Cd3Hg3S2Se4 [P-3m1], on the lattice of Cd3Sn3S2Se4 | PBEsol (remark: without LO-TO splitting) | highest Γ-point phonon frequency: 215 cm-1
In₂SeI₄ [I4/mmm, no. 139] | PBEsol (remark: without LO-TO splitting) | highest Γ-point phonon frequency: 148 cm-1
cadmium(II) telluride, +1.6% uniaxial strain along [110] | bond-order (force field) (remark: without LO-TO splitting) | highest Γ-point phonon frequency: 184 cm-1; vs observed: unstrained CdTe (F-43m): highest zone-centre phonon 141 cm⁻¹ (Raman scattering)
molybdenum phosphide Mo₂P₃ [P6̄m2, no. 187] | HSE06 (remark: without LO-TO splitting) | highest Γ-point phonon frequency: 588 cm-1
silver indium tin antimonide Ag₂InSnSb₂ [R3m, no. 160], -2.25% uniaxial strain along [0001], other dimensions held | r2SCAN (remark: without LO-TO splitting) | highest Γ-point phonon frequency: 146 cm-1
TaAl2 [Cmmm] | PET-OMat-S (machine-learned potential) (remark: without LO-TO splitting) | highest Γ-point phonon frequency: 335 cm-1
ordered Cd₀.₇₅Zn₀.₂₅S₀.₇₅Se₀.₂₅ [P3m1, no. 156] | r2SCAN (remark: without LO-TO splitting) | highest Γ-point phonon frequency: 322 cm-1
M-type LuTaO4 [C2/c], -1.5% uniaxial strain along [001] | r2SCAN (remark: without LO-TO splitting) | highest Γ-point phonon frequency: 832 cm-1
Au2AgNiIn2 [C2] | MACE-MPA-0 (machine-learned potential) (remark: without LO-TO splitting) | highest Γ-point phonon frequency: 175 cm-1
Cd₃SeTe₂ [I4̄m2, no. 119] | PBEsol (remark: without LO-TO splitting) | highest Γ-point phonon frequency: 168 cm-1
ordered W₀.₅Mo₀.₅Pt [Pmmm, no. 47] | HSE06 (remark: without LO-TO splitting) | highest Γ-point phonon frequency: 211 cm-1
ilmenite NiTiO3 [R-3], -1.5% uniaxial strain along [0001] | SevenNet-l3i5 (machine-learned potential) (remark: not the ground state; without LO-TO splitting) | highest Γ-point phonon frequency: 661 cm-1; vs observed: unstrained NiTiO3 (R-3): highest zone-centre phonon 705 cm⁻¹ (powder, Raman spectroscopy)
Sr-Pd-In compound SrPd₂In [P6₃/mmc, no. 194], -1% uniaxial strain along [11-20] | PBEsol (remark: without LO-TO splitting) | highest Γ-point phonon frequency: 194 cm-1
LaRh₂B₂N [I4/mmm, no. 139] | PBEsol (remark: without LO-TO splitting) | highest Γ-point phonon frequency: 1159 cm-1
ordered PbS₀.₂₅Se₀.₅Te₀.₂₅ [Cmmm, no. 65] | r2SCAN (remark: without LO-TO splitting) | highest Γ-point phonon frequency: 166 cm-1
InGa₃N₃As [Cm, no. 8], +2% biaxial strain in the (010) plane | r2SCAN (remark: without LO-TO splitting) | highest Γ-point phonon frequency: 582 cm-1
gold copper tin antimonide Au₂Cu₂SnSb [I4mm, no. 107], +1% biaxial strain in the (001) plane | MACE-MPA-0 (machine-learned potential) (remark: without LO-TO splitting) | highest Γ-point phonon frequency: 154 cm-1
ordered InP₀.₅As₀.₅ [R3m, no. 160], +3% biaxial strain in the (0001) plane | GFN1-xTB (tight binding) (remark: without LO-TO splitting) | highest Γ-point phonon frequency: 332 cm-1
potassium copper antimonide K₃Cu₃Sb₂ [R3̄m, no. 166] | PET-OMAD-S (machine-learned potential) (remark: without LO-TO splitting) | highest Γ-point phonon frequency: 250 cm-1
ordered Sn₀.₂₅Si₀.₇₅ [Pmmn, no. 59], -1.5% biaxial strain in the (010) plane | HSE06 (remark: without LO-TO splitting) | highest Γ-point phonon frequency: 514 cm-1
Sc-Al-Sn compound Sc₆AlSn [P4/mmm, no. 123] | PBEsol (remark: without LO-TO splitting) | highest Γ-point phonon frequency: 239 cm-1
cristobalite-type BAsO4 [I-4], -1.2% biaxial strain in the (110) plane | PET-MAD-S 1.6 (machine-learned potential) (remark: without LO-TO splitting) | highest Γ-point phonon frequency: 967 cm-1
YCuSTe [R3̄m, no. 166] | PET-OMAD-S (machine-learned potential) (remark: without LO-TO splitting) | highest Γ-point phonon frequency: 297 cm-1
Ti2TaMo3 [Cmmm], -1% uniaxial strain along [100] | r2SCAN (remark: without LO-TO splitting) | highest Γ-point phonon frequency: 255 cm-1